Measurements on unstrained UCu2Si2 (I4/mmm) find a saturation moment per atom of 0.31 μB (single crystal, 4.2 K, magnetisation).
Q: What does DFT (PBEsol) give for UCu2Si2 [P4/nmm, No. 129] (+3% biaxial strain in the (100) plane, other dimensions held)?
A: The magnetic moment is 0.5 μB per atom.

Task: estimate the rVV10 result for C3Br3N3 [C2/c, No. 15].
Answer: Hill-averaged shear modulus G_H 7.54 GPa, E_Hill 19.68 GPa and VRH Poisson's ratio 0.306

Q: What does optB86b-vdW give for sodium aurate (NaAuO2) [Cmcm, No. 63] (remark: doubtful: it includes the strain energy of another functional's geometry)?
A: The E_form is -0.9 eV atom⁻¹.

Task: estimate the hybrid DFT (HSE06) result for ZrMoWN3 [Imm2, No. 44].
Answer: calculated VBM–CBM gap 0.0 eV

Task: estimate the rev-vdW-DF2 result for CuGaN2Se6 [P-31c, No. 163].
Answer: cell volume per atom 19 Å³/atom

Experiment gives FeVO4 (Cmcm) a volume of 11.86 Å³/atom (diffraction).
Q: What does DFT (r2SCAN) give for iron orthovanadate (FeVO4) [Cmmm, No. 65]?
A: The cell volume per atom is 9 Å³/atom.

Q: What does vdW-DF-cx give for C4H10N2S4 [P2_1/c, No. 14]?
A: The cell volume per atom is 12 Å³/atom.

Task: estimate the DFT (PBEsol) result for RbLiIrCl6 [P312] (on the lattice of CsLiIrCl6).
Answer: magnetic moment 0.1 μB per atom

Task: estimate the SevenNet-0 (machine-learned potential) result for Cu3Mg [Pm-3m, No. 221].
Answer: polycrystalline longitudinal sound velocity 4.500 km/s, speed of sound (shear waves, polycrystal) 2.120 km/s and elastic Debye temperature θ_D 299.9 K

Task: estimate the AM05 result for MnAg2Sn [Fm-3m, No. 225].
Answer: calculated VBM–CBM gap 0.0 eV

Q: What does LAK give for CaFe2O4-type NaTi2O4 (remark: doubtful: it includes the strain energy of another functional's geometry)?
A: The E_form is -3.1 eV atom⁻¹.

Task: estimate the hybrid DFT (HSE06) result for ZrTi2N [Cmmm, No. 65].
Answer: calculated VBM–CBM gap 0.0 eV